First-principles data

ScTiIr5P2 in P4/mmm | r2SCAN meta-GGA | formation energy: -0.96 eV per atom
HNSi2Sr6 in #87 | r2SCAN meta-GGA | computed energy band gap: 0.75 eV
Ho2O2(CN2) in P-3m1 | PBEsol, quasi-harmonic to first order | linear thermal expansivity α averaged from 300 K to 1000 K using the PBEsol functional: 8.9 ppm/K | orientationally averaged linear TEC α at T = 300 K (GGA-PBEsol): 7.9 ppm/K | Grüneisen γ (PBEsol, 300 K): 1.40
BiO3RbSr in #143 | r2SCAN meta-GGA | ion-clamped dielectric constant (r²SCAN): 3.42
ClCsI in #139 | r2SCAN+rVV10 | formation energy: -1.55 eV per atom
4H(b)-tantalum(IV) selenide | DFT (PBEsol) | computed energy band gap: 0.00 eV; vs experiment: TaSe2 (2H, P63/mmc): band gap = 0 eV (a metal, no gap)
Ag4NaSr in #216 | r2SCAN meta-GGA | formation energy: -0.17 eV per atom
CReTi2 in #107 | r2SCAN meta-GGA | average volume per atom: 13.3 Å^3/atom
BrCl2Li7O2 in #139 | r2SCAN meta-GGA | high-frequency dielectric constant ε_∞: 3.04 | min. optical phonon freq. (Γ point): 86 1/cm | highest phonon frequency at Γ with the non-analytical term correction: 624 1/cm | lowest polar phonon frequency: 86 1/cm | zero-frequency birefringence: 1.32
Ga3NiSr in #63 | r2SCAN meta-GGA | formation energy: -0.47 eV per atom
GaHfTc7 in #42, spin-unpolarized | r2SCAN meta-GGA | density: 11.62 g cm⁻³ | atomisation energy per atom: 5.98 eV per atom | density of states at the Fermi level: 0.942 per eV per atom
Ag2Cl6Pd in #162 | r2SCAN, averaged at 300 K | average hole effective mass: 1.063 m_0
AsMgNa in #62 | HSE06 hybrid DFT | computed E_g^dir: 1.77 eV | density: 3.12 g cm⁻³ | decomposition energy (negative if stable): -90 meV/atom
CsSb2Zn in #14 | r2SCAN meta-GGA | formation energy: -0.36 eV per atom
GeIn4O4 in #82 | r2SCAN meta-GGA | formation energy: -1.11 eV per atom
AsKSe2 in #15 | r2SCAN meta-GGA | formation energy: -0.70 eV per atom
AuSnSe in P213 | r2SCAN meta-GGA | formation energy: -0.27 eV per atom
tetragonal strontium molybdate(VI) | HSE06 hybrid DFT | computed energy band gap: 5.25 eV
AlCd2Cl5 in #1 | r2SCAN+rVV10 | density: 3.37 g cm⁻³ | atomisation energy per atom: 3.03 eV per atom
Ag2NaPS4 in #121 | DD-r2SCANH with spin-orbit coupling | computed energy band gap: 3.27 eV
BaSn in Pm-3m | r2SCAN+rVV10 | density: 5.70 g cm⁻³ | decomposition energy (negative if stable): 217 meV/atom | atomisation energy per atom: 3.50 eV per atom | density of states at the Fermi level: 0.61 per eV per atom
Ba4BiPPt in #123 | r2SCAN meta-GGA | average volume per atom: 37.5 Å^3/atom
As2PtSi4 in #8 | r2SCAN+rVV10 | computed energy band gap: 0.71 eV
CsFO5Ta2 in #119 | r2SCAN+rVV10 | computed E_g^dir: 4.40 eV
CaNaP in #62 | DFT (PBEsol) | average volume per atom: 24.1 Å^3/atom
K2Li2Se4Ti in #21 | r2SCAN meta-GGA | density: 3.23 g cm⁻³ | decomposition energy (negative if stable): 5 meV/atom | atomisation energy per atom: 3.63 eV per atom
KGe5As5P2 in C2/m | r2SCAN+rVV10 | density: 4.46 g cm⁻³ | decomposition energy (negative if stable): 12 meV/atom | atomisation energy per atom: 3.51 eV per atom
BaMgO6SrTe in #216 | r2SCAN meta-GGA | density: 6.05 g cm⁻³ | decomposition energy (negative if stable): 7 meV/atom | atomisation energy per atom: 5.01 eV per atom
monobasic potassium phosphate (KH2PO4) in #108 | r2SCAN+rVV10 | computed E_g^dir: 5.71 eV; vs experiment: KH2PO4 (I-42d): band gap = 6.95 eV (298 K)
Co3Cu2Be2Al2 in I4/mmm | r2SCAN meta-GGA | average volume per atom: 10.3 Å^3/atom
BaNiO2 in #63 | r2SCAN+rVV10 | average volume per atom: 15.4 Å^3/atom; vs experiment: volume = 15.66 Å³/atom (diffraction)
Cs2Te5Zn2 in #12 | r2SCAN+rVV10 | average volume per atom: 35.8 Å^3/atom